Calculated properties

Crystal; Symmetry; Case; Method; Remark; Formation energy [eV/atom]; experimental value
Hg₂Sn₂S₂TeSe; Pmm2, no. 25; -; MACE-MPA-0 (machine-learned potential); -; -0.2; -
Na₂CuCrF₆; Pnnm, no. 58; -; PBE+U; -; -2.7; -
KTaO3; Pm-3m; started as R3c; vdW-DF-cx; doubtful: it includes the strain energy of another functional's geometry; -2.8; formation enthalpy -1408 kJ/mol (perovskite, powder, calorimetry)
Ru₂PtCuAl₂; P4/mmm, no. 123; -; PBE; -; -0.4; -